Simulation summary

Formula, Symmetry, Case, observed, Method, Remark, Result
MgMnS3, R-3, "chromium incorporated on the manganese sublattice (CrMn), 1 in every 6 substituted", -, GGA-PBEsol, -, ΔE_sub 0.2 eV
PbFCl-type zirconium oxysulfide, -, "(100) slab, 5.4 Å slab", -, DFT-LDA, -, computed smallest valence-to-conduction band gap at the same k-point 1.575 eV
ordered Ga1.5Al0.5O3, R3, -, -, GGA-PBEsol, -, incompressibility 225 GPa
NaLiY2Se4, C2/m, "(010) slab, 6.1 Å slab", -, HSE06@PBE, -, computed smallest valence-to-conduction band gap at the same k-point 2.295 eV
HfVSe4, P2/m, -, -, PBE+D3(BJ), -, net magnetic moment μ 0.2 μB/atom
Ge3As4, P-43m, -, -, DFT-LDA, -, average volume per atom 23 Å³/atom
BiSbTe3, C2/m, "2D sheet, 1 monolayer", -, HSE06 hybrid DFT, -, computed band-gap energy 1.3 eV
LiNbS3, R-3, "(11-20) surface, 12.3 Å film", -, HSE06@PBE, -, computed smallest valence-to-conduction band gap at the same k-point 2.048 eV
Ta2NbSi6, C222, "(001) slab, 19.7 Å slab", -, GGA-PBEsol, -, work function 4.2 eV
ordered W0.5Mo0.5C, P-3m1, "(10-10) slab, 10.1 Å slab", -, revPBE, doubtful: it includes the strain energy of another functional's geometry, surface energy per unit area 2.2 J/m^2
In3Ga2AlN6, Cm, -, -, GFN1-xTB (tight binding), -, average volume per atom 15 Å³/atom
niobium tetratelluride, P4/mcc, -, "a = 6.503, c = 6.833 Å (X-ray diffraction)", GGA-PBEsol, -, unit-cell edge length a 6.487 angstrom; c-axis length 6.787 angstrom; ρ_calc 7.015 g/cm³; mean nearest-neighbour (NN) spacing 2.868 angstrom; minimum nearest-neighbour distance 2.868 angstrom
Ba5CaN2Sb2, I4/mmm, -, -, GGA-PBE, -, ρ_calc 5.186 g/cm³; mean nearest-neighbour (NN) spacing 2.882 angstrom; unit-cell edge length a 7.827 angstrom; c-axis length 10.43 angstrom; average distance from Ca to its 2 nearest neighbors 2.455 angstrom; average distance from Ba to its 2 nearest neighbors 2.770 angstrom
In2AlPAs2, Cm, "(010) slab, 8.4 Å slab", -, MACE-MPA-0 (machine-learned potential), -, surface energy per unit area 0.5 J/m^2
cadmium sulphide, P63/mmc, "(11-20) slab, 15.3 Å slab", CdS (P63mc): ionisation energy 7.21 eV, GGA-PBE, -, valence band maximum below the vacuum level 6.0 eV
LaNdH6, R-3m, -, -, WC, doubtful, electronic density of states near the Fermi level (within about 0.4 eV) 1.135 states/eV per atom; spin polarization around the Fermi energy 97.86 %
ZrSn3O8, R-3, -, -, PET-OMAD-S (machine-learned potential), doubtful: the cell and its end members may not have kept one structure, mixing energy relative to SnO2 and ZrO2 in the Pa-3 structure 28.79 meV/atom
Cu3Au-type Pd3Sn, -, "(111) slab, 13.8 Å slab", -, r2SCAN meta-GGA, -, computed band-gap energy 0.0 eV
Sb2Se3, Pnma, "sheet, 1 layer", Sb2Se3 (Pnma): electron affinity 4.15 eV, PBE+D4, -, electron affinity (EA) 4.3 eV
HfSnS4, P21, -, -, GGA-PBEsol, -, harmonic mean of the directional hole effective masses 1.129 m₀; isotropic shear modulus μ (Hill approximation) 29.71 GPa; aggregate Young's modulus Y (VRH) 79.39 GPa; Hill-averaged Poisson ratio 0.336; polycrystalline longitudinal elastic wave velocity v_l 4.650 km s⁻¹
LiHg3, P63/mmc, "neutral mercury on the lithium site (HgLi), 24-atom supercell", -, GGA-PBEsol, doubtful, electronic density of states near the Fermi level (within about 0.4 eV) 0.276 states/eV per atom
titanium monohydride, Fm-3m, "tungsten incorporated on the titanium sublattice (WTi), 1 in every 16 substituted", -, rSCAN, -, electronic density of states near the Fermi level (within about 0.4 eV) 0.720 states/eV per atom
LaPt2Si2, P4/nmm, -, -, r2SCAN+SOC, -, electronic density of states near the Fermi level (within about 0.2 eV) 0.477 states/eV per atom
AuIn2, P4/nmm, "neutral O interstitial, 24-atom cell, In-rich", -, r2SCAN+rVV10, doubtful: it includes the strain energy of another functional's geometry, formation energy E_f -2.3 eV